Calculated properties

crystal & symmetry & system & lab value & method & volume per atom [Å^3/atom] \\
\hline
Cu₂InGaTe₄ & Amm2 & - & - & PET-OMat-S (machine-learned potential) & 29.7 \\
Ti₂Sb & P6₃/mmc & - & - & HSE03 & 17.9 \\
C₂H₃P & Cmc2₁ & under an applied pressure of 4.5 GPa & - & HSE06+D3 & 10.2 \\
C₁₈H₁₈Br₂N₂O₂ & P1̄ & under an applied pressure of 2 GPa & C18H18Br2N2O2 (P-1) at ambient pressure: volume 10.70 Å³/atom (296 K, diffraction) & rVV10 & 9.0 \\
SrRh₂SiGe & Cm & - & - & DFT (PBEsol) & 18.0 \\
Hf₂Zr₂Al₃ & P6/mmm & - & - & N12 & 19.2 \\
Ni₅GaP & P4/mmm & (100) biaxial strain, ε = +1% & - & DFT (PBEsol) & 11.3 \\
Ti₂CoCu & I4/mmm & - & - & EAM (force field) & 14.6 \\